First-principles data

DFT (PBE) predicts that In5Al2N7 in R-3m has a density of 7.350 g/cm³, a mean distance to the nearest neighbour of 2.254 Å, a lattice constant a of 3.201 Å, a lattice constant c of 55.46 Å and a mean distance from the In site to its 6 nearest neighbours of 2.318 Å.
HSE06 hybrid DFT predicts that GeSi₂ in Cm, No. 8 (pressurized to 4 GPa) has a calculated band gap of 0.92 eV.
Experimentally, NaF (Fm-3m) has a volume of 12.49 Å³/atom (341 K, diffraction). PW91 predicts that rock-salt NaF in Fm-3m has a volume of 13.0 Å³/atom.
DFT (PBEsol) predicts that ordered NiGe₀.₅Si₀.₅ in P2₁, No. 4 ((001) in-plane biaxial strain of +2.4%) has a density of states within about 0.2 eV of the Fermi level of 0.377 states/eV per atom, an energy relative to the unstrained cell of 6.551 meV/atom and a mean in-plane stress, positive in tension of 3.613 GPa.
DFT-LDA gives SnTaBa₂O₆ in P4/mmm, No. 123 (at the lattice parameters of Sr₂TaSnO₆) a density of states within about 0.2 eV of the Fermi level of 0.385 states/eV per atom.
DFT (PBE) gives ZrZnSb₂ in R3m, No. 160 a volume of 32.4 Å³/atom.
DFT (PBEsol) predicts that ZnNiZr₆ in Pm3̄, No. 200 (-1.6% uniaxial deformation along [111]) has a density of states within about 0.2 eV of the Fermi level of 1.256 states/eV per atom, an energy relative to the unstrained cell of -0.034 meV/atom and a uniaxial stress, positive in tension of -0.014 GPa.
In the lab, AgPO3 (P21/c) shows a volume of 13.24 Å³/atom (293 K, diffraction). DFT (PBEsol) predicts that AgPO3 in Fd-3m has a volume of 9.7 Å³/atom.
As measured, Mo2C (phase not stated) has a band gap of 0 eV (a metal, no gap). DFT (PBE) predicts that Mo₂C in P3̄1m, No. 162 has a calculated band gap of 0.00 eV.
PET-MAD-S 1.6 (machine-learned potential) gives ordered Ge₀.₇₅Si₀.₂₅ in C2/m, No. 12 ((001)-plane biaxial strain: -3%, cell clamped out of plane) (remark: without LO-TO splitting) a highest zone-center phonon frequency of 505 cm-1.
LAK gives ordered Si₀.₃₇₅Ge₀.₆₂₅ in Pmm2, No. 25 a calculated band gap of 1.00 eV.
PBE+U predicts that GdCs₃Cl₆ in Fm3̄m, No. 225 has a formation energy of -2.51 eV/atom.
PBE+D3(BJ) predicts that WMoSe2Te2 in P-6m2 (-0.75% biaxial strain in the (0001) plane) has a lowest optical phonon at the zone centre (negative if imaginary) of 31.03 cm⁻¹.
DFT (PBEsol) gives Ni₂Pt₂SiGe₃ in Pm, No. 6 ((001) in-plane biaxial strain of +2%) a longest distance from Ni to its first shell of neighbours of 2.978 Å and a strain normal to the (001) plane of -2.312 %.
DFT (PBEsol) gives Ni₃CoHf₂Si₄ in C222, No. 21 (-1% uniaxial deformation along [100]) a net magnetic moment of 0.07 μB/atom.
SevenNet-0 (machine-learned potential) gives Sn₈AuPt in C222, No. 21 a bulk modulus of 54 GPa.